PET-OMat-S (machine-learned potential) run on GdHf2Ge2 [I4/mmm] finished: volume = 22 A^3/atom
SevenNet-0 (machine-learned potential) run on niccolite (NiAs) finished: volume = 14 A^3/atom; vs lab value: volume 14.07 Å³/atom (diffraction)
DFT (r2SCAN) run on ZrMoSi4 [P2], +0.8% biaxial strain in the (010) plane finished: volume = 15 A^3/atom
MACE-MPA-0 (machine-learned potential) run on 1T-PtTe₂, -1.5% biaxial strain in the (10-10) plane finished: volume = 26 A^3/atom; vs lab value: unstrained PtTe2 (P-3m1): volume 24.43 Å³/atom (diffraction)
SevenNet-l3i5 (machine-learned potential) run on Fe₂Co₂N [P4/mmm] finished: volume = 10 A^3/atom
DFT (PBEsol) run on ZnHgSeTe [R3m] finished: volume = 28 A^3/atom
GFN1-xTB (tight binding) run on diamond cubic Sn, at 0.5 GPa finished: volume = 34 A^3/atom; vs lab value: Sn (Fd-3m) at ambient pressure: volume 34.19 Å³/atom (diffraction)
PET-OMat-S (machine-learned potential) run on PdPt₃Ge₄ [Pm] finished: volume = 17 A^3/atom
PBE+D3 run on orthorhombic SiS2 [Ibam], -2.25% uniaxial strain along [010] finished: volume = 24 A^3/atom; vs lab value: unstrained SiS2 (Ibam): volume 24.65 Å³/atom (diffraction)
DFT (r2SCAN) run on fcc Co finished: volume = 11 A^3/atom; vs lab value: volume 11.17 Å³/atom (diffraction)
DFT (PBE) run on Co₁₀B₄CTe [I422], -1% biaxial strain in the (001) plane finished: volume = 9 A^3/atom
DFT (PBE) run on CoPt₂NiSi₄ [Pm], -1% uniaxial strain along [001] finished: volume = 14 A^3/atom